| crystal | space group | system | observed | method | remark | result |
|---|---|---|---|---|---|---|
| tetragonal Nb₈Mo | I4/mmm, no. 139 | - | - | PBEsol | - | mean density of states in a window of roughly ±0.2 eV centred on EF 1.273 states/eV per atom |
| C20H18 | C2 | - | - | rVV10 | - | ΔEf -0.09 eV atom⁻¹ |
| tetragonal Fe₇AlN₂ | P4/mmm, no. 123 | at the lattice parameters of Fe₇InN₂ | - | PBEsol+DMFT | - | calculated band gap Eg 0.00 eV |
| Nb2AlC MAX phase | P63/mmc | - | - | r2SCAN | - | mean density of states in a window of roughly ±0.2 eV centred on EF 0.366 states/eV per atom |
| trigonal Sn₂ZnSb₂ | P3m1, no. 156 | - | - | optB88-vdW | - | mean density of states in a window of roughly ±0.2 eV centred on EF 0.414 states/eV per atom |
| orthorhombic Mg₂VO₃ | Immm, no. 71 | -2% uniaxial strain parallel to [010] | - | PBEsol+SOC | - | magnetic moment 0.00 μB/atom |
| MnNi2Al3 | P4/mmm | - | - | PBEsol | not the ground state | bulk modulus K 161 GPa |
| Mg2SiGeO6 | P1 | +0.75% uniaxial strain along [001] | - | r2SCAN | - | longest Mg bond length in the first coordination shell 2.310 Å; average strain perpendicular to the loading direction -0.527 % |
| monoclinic PdSeBr | C2/m, no. 12 | at the lattice parameters of PdSBr | - | GW (G0W0 from HSE06) | - | calculated band gap Eg 1.98 eV |
| tetragonal calcium titanium trioxide perovskite | - | uniaxial ε_[110] = +1.5%, ε⊥ = 0 | - | SOGGA11 | doubtful | conduction-band effective mass 0.84 m0 |
| orthorhombic RuPt₄NiSi₄ | Amm2, no. 38 | +1% uniaxial strain parallel to [100] | - | r2SCAN | - | longest Ru bond length in the first coordination shell 2.784 Å; average strain perpendicular to the loading direction -0.446 % |
| trigonal NbSiC₂ | P3m1, no. 156 | - | - | PBEsol | - | mean density of states in a window of roughly ±0.4 eV centred on EF 0.347 states/eV per atom |
| tetragonal Ru₂NiAgAl₂ | P4mm, no. 99 | under 5 GPa | - | PBEsol | - | V/N 13.0 Å³ per atom |
| orthorhombic TaNb₅N₆ | Amm2, no. 38 | - | - | optB88-vdW | - | mean density of states in a window of roughly ±0.4 eV centred on EF 0.149 states/eV per atom |
| hexagonal Ru₆BSi₂ | P6̄2m, no. 189 | - | - | r2SCAN | doubtful: the cell is unstable against strain in DFT | C11 329.1 GPa; C12 368.9 GPa; C13 185.8 GPa; C33 506.8 GPa; C44 162.6 GPa |
| W2Ti3Hf2N7 | R3m | - | - | PBEsol | - | mean density of states in a window of roughly ±0.4 eV centred on EF 0.434 states/eV per atom |
| rhombohedral MgHg₃S₂Se₂ | R3m, no. 160 | biaxially strained by +2% in the (0001) plane | - | r2SCAN | - | V/N 27.6 Å³ per atom |
| manganese aluminium boride MAB phase | Cmmm, no. 65 | -2% uniaxial strain parallel to [001] | unstrained Mn2AlB2 (Cmmm): volume 9.35 Å³/atom (diffraction) | PBEsol | - | V/N 8.7 Å³ per atom |
| orthorhombic TiAg₅ | Cmmm, no. 65 | at the lattice parameters of MnAg₅ | - | PBEsol | - | magnetic moment 0.17 μB/atom |
| tetragonal Sr₂LaO₃F | P4/nmm, no. 129 | - | - | CAM-B3LYP | - | calculated smallest valence-to-conduction band gap at the same k-point 6.153 eV |
| orthorhombic Zr₃NiO | Cmcm, no. 63 | +0.5% uniaxial strain parallel to [100] | - | PET-MAD-S 1.6 (machine-learned potential) | - | V/N 16.2 Å³ per atom |
| trigonal Mn₆Al₂O | P3̄m1, no. 164 | - | - | r2SCAN | - | mean density of states in a window of roughly ±0.2 eV centred on EF 0.596 states/eV per atom; spin polarization near the Fermi level -40.56 %; highest spin moment of any atom 3.546 Bohr magnetons |
| hexagonal URe₂ | - | +3% uniaxial strain parallel to [0001] | - | rMS-RPBEl | - | mean density of states in a window of roughly ±0.4 eV centred on EF 1.712 states/eV per atom |
| orthorhombic sodium tetrathiophosphate | Pmn2₁, no. 31 | - | - | PBEsol | - | conduction-band effective mass 0.47 m0 |
| hcp elemental ruthenium | - | - | volume 13.55 Å³/atom (diffraction) | PET-OMat-S (machine-learned potential) | - | V/N 13.8 Å³ per atom |
| Co2NiSn | P4/mmm | - | - | PBEsol | - | magnetic moment 0.53 μB/atom |
| orthorhombic WSb₂ | Pnnm, no. 58 | - | - | r²SCAN+rVV10 | - | mean density of states in a window of roughly ±0.4 eV centred on EF 0.687 states/eV per atom |
| Zr4PtIn3 | P4/mmm | - | - | SevenNet-0 (machine-learned potential) | - | bulk modulus K 102 GPa |
| monoclinic Bi₃SbO₂S₄ | Cm, no. 8 | - | - | GLLB-SC | - | calculated band gap Eg 2.50 eV |
| monoclinic ferric niobate | P2/c, no. 13 | biaxially strained by +2% in the (001) plane | unstrained FeNbO4 (monoclinic, P2/c): optical gap 2.04 eV (powder, diffuse reflectance) | mBJ | - | calculated band gap Eg 1.94 eV |
| RbYbS2 | P63/mmc | - | - | DD-PBE0 | 4f levels left out | calculated band gap Eg 3.72 eV |
| rhombohedral P₈S₉ | R3̄m, no. 166 | - | - | rev-vdW-DF2 | - | V/N 18.3 Å³ per atom |